We ran DFT-LDA on β-gallium monoselenide (P63/mmc) and found that its calculated band gap is 0.8 eV. In experiments on it, the band gap is 2.0 eV.

When the scandium indium aluminum nitride ScInAl2N4 (I-4) ((001) biaxial strain, ε = +2%) is calculated with DFT-LDA, the calculated band gap is 2.3 eV.